Experimentally, Cu2ZnSnSe4 (I-42m) has a volume of 22.93 Å³/atom (diffraction). kesterite Cu2ZnSnSe4 (space group I-4) was studied in GGA-PBE, where its volume equals 24.0 Å³/atom. Br2GeI2Sn (space group No. 160) was studied in rev-vdW-DF2, where its volume equals 34.8 Å³/atom. O6RuSr2Ta (space group No. 123) (under biaxial strain of -0.8% in the (001) plane) was studied in r²SCAN, where its volume equals 12.6 Å³/atom. TiWCP (space group P-6m2) was studied in PET-MAD-S 1.6 (machine-learned potential), where its volume equals 12.4 Å³/atom. BrClCs2 (space group No. 12) (under biaxial strain of +0.8% in the (001) plane) was studied in PET-OMat-S (machine-learned potential), where its volume equals 47.9 Å³/atom. When unstrained Cd (P63/mmc) is measured, the volume is 21.59 Å³/atom (diffraction). hcp elemental cadmium (ε_[11-20] = +2.25%, uniaxial) was studied in GGA-PBE, where its volume equals 22.8 Å³/atom. Within rigid-ion Morse (force field), Mg2O4Zr (space group No. 74) is found to have a volume of 12.0 Å³/atom. Within GGA-PBE, AlGaIn6S8 (space group No. 38) (under biaxial strain of -2.4% in the (010) plane) is found to have a volume of 26.9 Å³/atom. Experiment gives unstrained TiO2 (P42/mnm) a volume of 10.41 Å³/atom (diffraction). Within GGA-PBEsol, rutile (titanium(IV) oxide) (under biaxial strain of -1% in the (001) plane) is found to have a volume of 10.2 Å³/atom. Within SevenNet-0 (machine-learned potential), Ag2SnTe4Zn (space group No. 42) is found to have a volume of 33.1 Å³/atom. Within GGA-PBEsol, B20 RuGe (space group P213) is found to have a volume of 14.1 Å³/atom. Ba3S6W (space group No. 225) was studied in GGA-PBE, where its volume equals 29.3 Å³/atom. Within GGA-PBE, MgO2Zn (space group No. 156) is found to have a volume of 12.3 Å³/atom. Within r²SCAN, Al2Mo (space group No. 225) is found to have a volume of 18.8 Å³/atom. Experiment gives Se (P21/c) at ambient pressure a volume of 28.47 Å³/atom (173 K, diffraction). elemental selenium (space group No. 12) (at 0.5 gigapascals) was studied in r²SCAN, where its volume equals 22.7 Å³/atom. AlGa5N6 (space group No. 157) (ε_[11-20] = -1%, uniaxial) was studied in GGA-PBE, where its volume equals 11.5 Å³/atom. In the lab, Si (Fd-3m) shows a volume of 20.02 Å³/atom (298 K, diffraction). elemental silicon was studied in GGA-PBEsol, where its volume equals 20.1 Å³/atom. CdHgSe2 (space group No. 115) (under biaxial strain of +1% in the (001) plane) was studied in Stillinger-Weber (force field), where its volume equals 28.2 Å³/atom. As measured, CaTiO3 (Pnma) at ambient pressure has a volume of 11.17 Å³/atom (298 K, diffraction). cubic CaTiO3 (space group Pm-3m) (at 6 GPa) was studied in rigid-ion Morse (force field), where its volume equals 11.0 Å³/atom. Al5V2 (space group No. 127) was studied in GGA-PBEsol, where its volume equals 15.4 Å³/atom. Within SevenNet-0 (machine-learned potential), Co3Ge2SiTi3 (space group No. 174) (under biaxial strain of +1% in the (0001) plane) is found to have a volume of 13.6 Å³/atom. C2GeSi3 (space group No. 9) (under biaxial strain of +1.2% in the (001) plane) was studied in CHGNet 0.3.0 (machine-learned potential), where its volume equals 13.4 Å³/atom. Within PET-OMAD-S (machine-learned potential), titanium monoaluminide (space group No. 156) is found to have a volume of 16.4 Å³/atom. BaO9Sr2Ti3 (space group No. 164) (under biaxial strain of +2.25% in the (0001) plane) was studied in r²SCAN, where its volume equals 12.7 Å³/atom.